## TbVO4 (I41/amd)
r2SCANh results
elastic tensor component C33: 338 GPa
elastic tensor component C44: 50.4 GPa
elastic tensor component C66: 16.9 GPa
expt.: C66 = 13.1 GPa

## Ba3Dy2P4S16 (Pbcn)
vdW-DF3-opt2 results
lattice constant a: 18.984 angstrom
unit-cell parameter b: 10.202 angstrom
cell parameter along the c axis: 12.556 angstrom
expt.: a = 19.112, b = 10.265, c = 12.602 Å (293 K, diffraction, on the paper's own axes)

## LaB4 (P4/mbm)
HSEsol results
lattice constant a: 7.262 angstrom
cell parameter along the c axis: 4.151 angstrom
expt.: a = 7.3, c = 4.17 Å (ThB4 type)

## Ba2B10O17 (P-1)
HSE06+D3 results
atomic volume: 11 Å³ per atom
expt.: volume = 10.64 Å³/atom (296 K, diffraction)

## sillenite-type Bi12GeO20
r2SCAN+D4 results
aggregate shear modulus: 35.4 GPa
polycrystalline Young's modulus E: 90.0 GPa
isotropic Poisson's ratio: 0.273
elastic tensor component C11: 135 GPa
elastic tensor component C12: 31.3 GPa
elastic tensor component C13: 31.3 GPa
expt.: shear modulus = 32 GPa, Young's modulus = 82 GPa, Poisson's ratio = 0.28, C11 = 128 GPa (single crystal, constant electric field), C12 = 30.5 GPa (single crystal, 300 K)

## cubic perovskite RbCaF3
DFT (LDA) results
aggregate shear modulus: 31.4 GPa
polycrystalline Young's modulus E: 81.0 GPa
isotropic Poisson's ratio: 0.288
elastic tensor component C11: 142 GPa
elastic tensor component C12: 24.7 GPa
elastic tensor component C13: 24.7 GPa
expt.: shear modulus = 27.28 GPa (cubic perovskite, 298 K, Hill average of measured single-crystal elastic constants, ultrasonic pulse), Poisson's ratio = 0.27 (perovskite, 298 K, Hill average of measured single-crystal constants, ultrasonic pulse)

## Magnéli phase V5O9
DFT-PBEsol results
unit-cell parameter b: 6.980 angstrom
cell parameter along the c axis: 8.301 angstrom
lattice angle β: 75.26 deg
angle between the a and b axes: 70.70 deg
expt.: b = 7.005 Å (four-circle X-ray diffraction, on the paper's own axes)

## Li2GeO3 (Cmc21)
vdW-DF3-opt2 results
atomic volume: 11 Å³ per atom
expt.: volume = 10.66 Å³/atom (diffraction)

## tetragonal LaC2 (I4/mmm)
SCAN results
heat of formation: -0.3 eV/atom
expt.: formation enthalpy = -17 kcal/mol (298 K)

## CoTa2O6 (P42/mnm)
revPBE+D3 results
remark: D3 may have made this false
lattice constant a: 4.783 angstrom
cell parameter along the c axis: 9.157 angstrom
expt.: a = 4.736, c = 9.171 Å (powder, neutron diffraction)

## CsDyZnTe3 (Cmcm)
rVV10 results
heat of formation: -1.1 eV/atom

## PdPb2 (I4/mcm)
vdW-DF2 results
lattice constant a: 7.321 angstrom
cell parameter along the c axis: 6.199 angstrom
expt.: a = 6.849, c = 5.833 Å (CuAl2 type, X-ray diffraction)

## URu2Si2 (I4/mmm)
vdW-DF2 results
heat of formation: -0.6 eV/atom

## Tl2BiP2S7 (C2/c)
DFT (r2SCAN) results
heat of formation: -0.5 eV/atom

## YAB (YAl3(BO3)4) (R32)
vdW-DF3-opt2 results
elastic tensor component C33: 260 GPa
elastic tensor component C44: 69.6 GPa
elastic tensor component C66: 92.7 GPa
expt.: C33 = 270.9 GPa (295 K, ultrasonic pulse-echo), C44 = 74.9 GPa (295 K, ultrasonic pulse-echo)

## Ni3Si (Pm-3m)
hybrid DFT (HSE06) results
magnetic moment: 0.1 Bohr magnetons per atom